With PET-OMat-S (machine-learned potential), we obtain for InGe in I-4m2, no. 119 a volume of 23 Å³ per atom.
With SevenNet-0 (machine-learned potential), we obtain for Zr2N2O in I4/mmm, no. 139 a shear modulus (Hill average) of 27.45 GPa, a Young's modulus (Hill average) of 77.01 GPa, a highest zone-centre vibration of the computed cell of 755.2 cm⁻¹, a Poisson's ratio (Hill average) of 0.403, a longitudinal speed of sound in a polycrystal of 6.396 km/s and a transverse speed of sound in a polycrystal of 2.583 km/s.
In the lab, AgCrO2 (R-3m) shows a volume of 11.90 Å³/atom (diffraction). Calculations on delafossite AgCrO2 in R-3m with r2SCAN yield a volume of 12 Å³ per atom.
With SCAN, we obtain for TiHfN2 in P4/mmm, no. 123 (at p = 4 GPa) a density of states within about 0.2 eV of the Fermi level of 0.382 states/eV per atom and a mean Fermi velocity of 7.865 10⁵ m/s.
With PBE, we obtain for Sn2GeTe3 in P-3m1, no. 164 a volume of 31 Å³ per atom.
In the lab, CoFe (phase not stated) shows a band gap of 0 eV (metallic, no gap). With rev-vdW-DF2, we obtain for B2 CoFe a theoretical band gap of 0.0 eV.
Measurements on CdAs2O6 (P-31m) find a volume of 10.91 Å³/atom (293 K, diffraction). Calculations on CdAs2O6 in P-31m, no. 162 with PET-OMat-S (machine-learned potential) yield a volume of 12 Å³ per atom.
With PBEsol, we obtain for MgZnCd2O4 in Cmc21 (-3.6% biaxial strain in the (010) plane) an energy relative to the unstrained cell of 13.24 meV/atom and a mean in-plane stress, positive in tension of -3.993 GPa.
Experiment gives CsBr (Pm-3m) a band gap of 7.3 eV. With GW (G0W0@PBE), we obtain for CsCl-type CsBr in Pm-3m a theoretical smallest direct gap of 6.391 eV.
Calculations on Mg3CdZn2Te6 in Pm with HSE06@PBE yield a theoretical smallest direct gap of 2.059 eV.
Measurements on NbCuO3 (C2/m) find a band gap of 2.0 eV. Calculations on NbCuO3 in R3c, no. 161 with HSE03 yield a theoretical band gap of 1.8 eV.
With rVV10, we obtain for MoVCl6 in P-31m, no. 162 ((10-10) plane strained biaxially by +2%, remaining dimensions unchanged) a mean distance to the nearest neighbour of 2.420 Å, a shortest distance from V to its first shell of neighbours of 2.415 Å and a longest distance from V to its first shell of neighbours of 2.418 Å.